TaVCo<sub>3</sub>Cu (space group R3m, No. 160); hybrid DFT (HSE06); calculated energy gap: 0.00 eV
NiAgAl<sub>4</sub> (space group P3m1, No. 156); MS-B86bl; calculated energy gap: 0.00 eV
Ca<sub>3</sub>SiO (space group Imma, No. 74), ε_[100] = -2%, uniaxial; GW (G0W0@r2SCAN); calculated energy gap: 0.90 eV [observed: unstrained Ca3SiO (Imma): band gap = 0.87 eV (powder, diffuse reflectance)]
ZnTl<sub>3</sub>AsSe<sub>4</sub> (space group P1, No. 1); PBE0; calculated energy gap: 1.35 eV
MgCN<sub>2</sub> (space group R-3m, No. 166), ε_[0001] = -3%, uniaxial; hybrid DFT (HSE06); calculated energy gap: 5.42 eV
LuNbSe<sub>4</sub> (space group C2/c, No. 15), +1% biaxial (001) strain at constant perpendicular cell length; hybrid DFT (HSE06); calculated energy gap: 0.38 eV
GeC2As4 (space group Pn-3m); hybrid DFT (HSE06); calculated energy gap: 0.00 eV
C34H44 (space group P-1); HSE06+D3; calculated energy gap: 2.19 eV
cubic Cs<sub>2</sub>CuSbCl<sub>6</sub>; hybrid DFT (HSE06); calculated energy gap: 1.81 eV [observed: Cs2CuSbCl6 (double perovskite, Fm-3m): optical gap = 1.5 eV (film, 298 K, direct, UV-Vis Tauc plot)]
Tl3WO3F3 (space group R3), at 4 GPa; DD-r2SCANH; calculated energy gap: 4.72 eV
AgZnGaS<sub>3</sub> (space group Cm, No. 8), +1% isotropic strain within the (001) plane; r2SCANh; calculated energy gap: 1.82 eV
NbNi<sub>4</sub> (space group R-3m, No. 166); WC; calculated energy gap: 0.00 eV
LiNi2Al (space group P4/mmm), on the lattice of MgNi2Al; hybrid DFT (HSE06); calculated energy gap: 0.00 eV
NiCu<sub>2</sub> (space group Cmmm, No. 65), at the lattice parameters of NiAu<sub>2</sub>; LDA (VWN); calculated energy gap: 0.00 eV
Pb<sub>4</sub>CdSe<sub>5</sub> (space group Immm, No. 71); hybrid DFT (HSE06); calculated energy gap: 0.97 eV
Nb<sub>2</sub>MnPd<sub>9</sub> (space group P4/mmm, No. 123); hybrid DFT (HSE06); calculated energy gap: 0.00 eV
C<sub>6</sub>H<sub>12</sub>N<sub>2</sub>PdS<sub>4</sub> (space group P-1, No. 2), -3% biaxial (100) strain at constant perpendicular cell length; r2SCAN+rVV10; calculated energy gap: 2.28 eV
La<sub>2</sub>PdAs<sub>2</sub> (space group P6<sub>3</sub>/mmc, No. 194); hybrid DFT (HSE06); calculated energy gap: 0.00 eV
Ba2MoWO6 (space group Fm-3m); MS-PBEl; calculated energy gap: 0.00 eV
1T-NbSe2 (space group P-3m1), -2.4% uniaxial strain along [11-20]; r2SCAN+D3(BJ); calculated energy gap: 0.00 eV [observed: unstrained NbSe2 (P63/mmc): band gap = 0 eV (a metal, no gap)]
Au<sub>8</sub>Zn<sub>2</sub>Al (space group C2/m, No. 12), -1% isotropic strain within the (100) plane; hybrid DFT (HSE06); calculated energy gap: 0.00 eV
Co<sub>3</sub>Si (space group Fm-3m, No. 225); DFT (LDA); calculated energy gap: 0.00 eV [observed: Co3Si (phase not stated): band gap = 0 eV (metallic, no gap)]
CoPtAl2 (space group R3); hybrid DFT (HSE06); calculated energy gap: 0.00 eV
InSc<sub>3</sub>STe<sub>5</sub> (space group Cm, No. 8); r2SCAN+rVV10; calculated energy gap: 0.45 eV